First-principles data

formula & space group & system & method & remark & result & measured \\
\hline
trigonal SrCd2P2 & P-3m1, trigonal & - & DFT (PBE) & - & calculated Eg 0.71 eV & band gap 1.29 eV (a direct gap, at 298 K, by photoluminescence, on a powder) \\
B3As2Sb & Imm2 & Si substituting for As, 1 in 10 & DFT-LDA & doubtful & energy of substitution 0.40 eV & - \\
Ni3Al2Sb2 & Cm & (010) surface, 3.9 Å film & DFT (r2SCAN) & doubtful: it includes the strain energy of another functional's geometry & surface formation energy 1.24 J/m2 & - \\
monoclinic TaNbTiVO8 & Cm, monoclinic & - & DFT-LDA & - & mean interatomic distance between niobium and its 6 nearest neighbouring atoms 2.003 Å; mean interatomic distance between tantalum and its 6 nearest neighbouring atoms 1.980 Å & - \\
B2NSb & P3m1 & - & DFT (PBE) & - & electronic DOS in a window of about ±0.4 eV centered on the Fermi energy 0.228 states/eV per atom; maximum zone-centre phonon frequency ω_max of the modelled cell 923.7 1/cm & - \\
trigonal Pd2In3 & P-3m1, trigonal & (0001) face, 11.3 Å film & DFT (PBE) & - & electronic DOS in a window of about ±0.2 eV centered on the Fermi energy 0.527 states/eV per atom & - \\
orthorhombic Nb2CN & Pmm2, orthorhombic & neutral niobium vacancy (next to 2 C and 4 N), 32-atom cell, from the pure elements & PET-OMat-S (machine-learned potential) & - & defect formation energy 4.79 eV & - \\
orthorhombic WMoSe4 & Pmmn, orthorhombic & neutral selenium antisite on the molybdenum site, 24-atom cell, from the pure elements & rev-vdW-DF2 & - & defect formation energy 5.12 eV & - \\
rhombohedral ScGaO3 & R3c, rhombohedral & - & SevenNet-0 (machine-learned potential) & - & E_f -2.69 eV atom⁻¹ & - \\
monoclinic Ge4STe2Se & Pm, monoclinic & - & rVV10 & - & Voigt–Reuss–Hill shear modulus 12.84 GPa; Young's modulus (Voigt–Reuss–Hill average) 33.19 GPa; maximum zone-centre phonon frequency ω_max of the modelled cell 274.8 1/cm; Poisson's ratio (Voigt–Reuss–Hill average) 0.292 & - \\
chalcopyrite silver gallium telluride & - & - & DFT (PBEsol) & - & calculated smallest direct gap 0.278 eV & band gap 1.32 eV (chalcopyrite, direct) \\
Hf2VSe6 & - & sheet & DFT (PBE) & - & E_f -1.08 eV atom⁻¹ & - \\